Simulation summary

Task: estimate the DFT-r2SCAN result for AlGa3Pd4 (Im-3m).
Answer: volume per atom 14.4 Å3/atom

Q: What does r²SCAN+rVV10 give for CuS3Si (C2/m)?
A: The volume per atom is 19.9 Å3/atom.

Q: What does DFT-PBEsol give for SnTa3 (Pm-3n) (-1.2% biaxial strain in the (001) plane)?
A: The volume per atom is 18.0 Å3/atom.
In the lab, unstrained SnTa3 (Pm-3n) shows a volume of 18.36 Å³/atom (diffraction).

Task: estimate the DFT-r2SCAN result for B4LaZr (P6/mmm).
Answer: volume per atom 12.0 Å3/atom

Task: estimate the DFT-PBEsol result for AgCdNaO4Si (I-4).
Answer: volume per atom 13.7 Å3/atom

Q: What does PET-MAD-S 1.6 (machine-learned potential) give for GaSb (gallium(III) antimonide) (R-3m) (+2% uniaxial strain along [0001])?
A: The volume per atom is 29.4 Å3/atom.

Task: estimate the MACE-MPA-0 (machine-learned potential) result for FeAl3 (iron trialuminide) (P42/mnm).
Answer: volume per atom 15.4 Å3/atom

Q: What does HSE06+D3 give for BrCl (bromine(I) chloride) (Cmcm)?
A: The volume per atom is 32.8 Å3/atom.

Q: What does DFT-r2SCAN give for Ag3Si (Pmm2)?
A: The volume per atom is 16.8 Å3/atom.

Q: What does DFT-HSE06 give for Ge2Si3C2 (R3m) (at 6 GPa)?
A: The volume per atom is 14.2 Å3/atom.

Task: estimate the DFT-HSE06 result for AlAsGa3Sb3 (Cm).
Answer: volume per atom 27.4 Å3/atom

Q: What does DFT-PBEsol give for Sr2TaNbO7 (Cm) (-1.5% biaxial strain in the (001) plane)?
A: The volume per atom is 17.4 Å3/atom.

Q: What does DFT-PBEsol give for Co3Ni (Pm-3m) (at 3 GPa)?
A: The volume per atom is 10.3 Å3/atom.

Q: What does HSE12s give for InNTi2 (R-3m)?
A: The volume per atom is 14.1 Å3/atom.

Q: What does DFT-HSE06 give for Cs2Mg4SSe3 (Amm2)?
A: The volume per atom is 31.0 Å3/atom.

Task: estimate the DFT-PBEsol result for InNbO4 (indium orthoniobate) (C2/m).
Answer: volume per atom 14.2 Å3/atom
Experiment gives InNbO4 (P2/c) a volume of 11.96 Å³/atom (diffraction).

Q: What does MACE-MPA-0 (machine-learned potential) give for K2AsBr5 (C2)?
A: The volume per atom is 42.8 Å3/atom.

Task: estimate the DFT (LDA) result for TaP (tantalum monophosphide) (Pnma).
Answer: volume per atom 15.5 Å3/atom

Task: estimate the HSE06+D3 result for Br2ClIn (C2).
Answer: volume per atom 31.0 Å3/atom

Task: estimate the HISS result for PbSnTe2 (R3m) (+1.2% uniaxial strain along [1-100]).
Answer: volume per atom 35.1 Å3/atom

Q: What does MACE-MPA-0 (machine-learned potential) give for NaAgGa2Te4 (I-4)?
A: The volume per atom is 33.6 Å3/atom.

Q: What does r²SCAN+D3(BJ) give for Cs2TaOCl5 (I4mm)?
A: The volume per atom is 29.3 Å3/atom.

Q: What does MACE-MPA-0+D3(BJ) (machine-learned potential) give for CsNbS2 (P-6m2)?
A: The volume per atom is 22.2 Å3/atom.

Q: What does DFT-r2SCAN give for CdHgTe2 (P-4m2) (at 8 GPa)?
A: The volume per atom is 30.7 Å3/atom.